First-principles data

crystal & symmetry & system & method & volume [Å³/atom] & expt. \\
\hline
Ti2ZrHfO8 & Pmmm & - & MACE-MPA-0 (machine-learned potential) & 12 & - \\
CrMo7N8 & Pmm2 & +2.4% biaxial strain in the (001) plane & MACE-MPA-0 (machine-learned potential) & 10 & - \\
orthorhombic RuB2 & - & +2% uniaxial strain along [001] & optB88-vdW & 9 & unstrained RuB2 (Pmmn): volume = 8.97 Å³/atom (diffraction) \\
Cu2InGaO4 & P-3m1 & +1% uniaxial strain along [0001] & PBEsol & 12 & - \\